crystal	symmetry	system	method	remark	result	lab value
trigonal MgZn$_{5}$O$_{6}$	P$\bar{3}$m1	-0.5% uniaxial strain along [0001]	mBEEF	-	average volume per atom 9.8 Å³ per atom	-
orthorhombic SnSi$_{3}$CGe$_{3}$	Pmm2	-	HISS+SOC	-	theoretical min. direct gap 0.860 eV; hole conductivity effective mass (directional harmonic mean) 0.177 m_0	-
Be3MgS3Se	P3m1	-	HSE06 hybrid DFT	-	average volume per atom 17.0 Å³ per atom	-
orthorhombic Sb$_{2}$Te$_{5}$	Fdd2	-	HSE06 hybrid DFT	doubtful	hole conductivity effective mass (directional harmonic mean) 0.543 m_0	-
trigonal V$_{2}$W	P$\bar{3}$m1	-	GGA-PBEsol	-	electronic density of states near the Fermi level (within about 0.4 eV) 1.156 states/eV per atom	-
monoclinic ScNbO$_{4}$	C2/m	-	MS-PBEl	-	hole conductivity effective mass (directional harmonic mean) 6.050 m_0	-
trigonal SnGe$_{4}$Si$_{7}$	P3m1	-	GGA-PBEsol	-	formation energy per atom 0.06 eV per atom	-
trigonal Ti$_{2}$N	P$\bar{3}$m1	-	GGA-PBEsol	doubtful: the cell is unstable against strain in DFT	elastic modulus C$_{11}$ 378.4 GPa; elastic modulus C$_{12}$ 72.62 GPa; elastic modulus C$_{13}$ 83.59 GPa; elastic modulus C$_{33}$ 372.6 GPa; elastic modulus C$_{44}$ -57.39 GPa	-
trigonal Sn$_{2}$TiS$_{3}$Se$_{3}$	P3m1	at 2 GPa	r2SCAN+rVV10	-	volumetric change -5.417 %	-
triclinic Ag$_{2}$Pd$_{2}$AuSn	P1	-	GGA-PBEsol	-	formation energy per atom -0.23 eV per atom	-
rhombohedral Zr$_{2}$Mo$_{3}$Ir	R$\bar{3}$m	-	AM05	-	theoretical VBM–CBM gap 0.00 eV	-
orthorhombic CsSnH	Ama2	+2.25% shear strain between [010] and [100]	r2SCAN meta-GGA	-	strain energy 0.083 meV atom⁻¹; shear stress 0.035 GPa	-
Sc6SiGeC2	Fm-3m	+1.6% biaxial strain in the (001) plane, other dimensions held	DFT-LDA	-	electronic density of states near the Fermi level (within about 0.2 eV) 0.497 states/eV per atom	-
hexagonal VSe	P6$_{3}$/mmc	+2% uniaxial strain along [0001]	BLYP	not the ground state; without LO-TO splitting	highest phonon wavenumber at q = 0 (without LO–TO splitting) 226 cm^-1	-
CaAs2S4	R-3m	-	SevenNet-l3i5+D3(BJ) (machine-learned potential)	-	average volume per atom 20.5 Å³ per atom	-
chalcopyrite CuGaS2	I-42d	-3% uniaxial strain along [110]	HSE06 hybrid DFT	without LO-TO splitting	highest phonon wavenumber at q = 0 (without LO–TO splitting) 372 cm^-1	unstrained CuGaS2 (chalcopyrite, I-42d): highest zone-centre phonon 372 cm⁻¹ (Raman spectroscopy)
rhombohedral ordered Ba$_{0.5}$Sr$_{0.5}$Te	R$\bar{3}$m	-	HSE06 hybrid DFT	-	theoretical min. direct gap 2.953 eV	-
monoclinic NbWS$_{4}$	P2/m	-	GGA-PBEsol	-	electronic density of states near the Fermi level (within about 0.2 eV) 0.537 states/eV per atom	-
trigonal Sr$_{2}$SH$_{2}$	P$\bar{3}$m1	-	GGA-PBEsol	-	elastic modulus C$_{13}$ 28.93 GPa; elastic modulus C$_{33}$ 82.03 GPa; elastic modulus C$_{44}$ 32.03 GPa; ν$_{VRH}$ 0.236; polycrystalline longitudinal sound velocity 4.934 km s⁻¹; aggregate shear-wave velocity V$_{S}$ 2.901 km s⁻¹	-
B19 TiAu	-	-1% biaxial strain in the (100) plane	EAM (force field)	-	strain energy 2.027 meV atom⁻¹; avg. in-plane stress (+ = tension) -1.901 GPa	-
ZrRuAuZn	Pmmm	-	HSE06 hybrid DFT	-	lowest q = 0 optical phonon frequency ν$_{opt}$ (minus sign if imaginary) 108.2 cm^-1	-
ZrMo2SiC4	P3m1	-0.5% biaxial strain in the (10-10) plane	GGA-PBEsol	-	lowest q = 0 optical phonon frequency ν$_{opt}$ (minus sign if imaginary) 83.72 cm^-1	-
cubic LiZrIrSn	F$\bar{4}$3m	-	DFT-LDA	-	lowest q = 0 optical phonon frequency ν$_{opt}$ (minus sign if imaginary) 164.7 cm^-1	-
NaCl-type CdS	-	+1% biaxial strain in the (110) plane	r2SCAN meta-GGA	without LO-TO splitting	highest phonon wavenumber at q = 0 (without LO–TO splitting) 139 cm^-1	CdS (F-43m): highest zone-centre phonon 246 cm⁻¹ (film, 4.1 nm, 100 K, in situ resonant Raman)